Simulation summary

We ran PBEsol on L12 AuCu3 in Pm-3m and found that its volume per atom is 13 Å^3/atom. Experimentally, it has a volume of 13.08 Å³/atom (diffraction).
We ran PET-MAD-S 1.6 (machine-learned potential) on beta-cristobalite-type GeO2 in I-42d and found that its volume per atom is 16 Å^3/atom. Measurements on GeO2 (P42/mnm) find a volume of 9.26 Å³/atom (diffraction).
We ran PBEsol on Hf2CP in P-3m1 and found that its volume per atom is 15 Å^3/atom.
When antifluorite K2Te is calculated with PBE+D3, the volume per atom is 45 Å^3/atom. As measured, it has a volume of 46.50 Å³/atom (diffraction).
We ran GFN1-xTB (tight binding) on GaInP2 in P3m1 and found that its volume per atom is 24 Å^3/atom.
When SnSi2 in I-4m2 is calculated with GFN1-xTB (tight binding), the volume per atom is 25 Å^3/atom.
When MgZnO2 in P4/mmm (+2.4% biaxial strain in the (110) plane) is calculated with LDA, the volume per atom is 10 Å^3/atom.
When Ti2RuAl in P4/mmm is calculated with MACE-MPA-0 (machine-learned potential), the volume per atom is 15 Å^3/atom.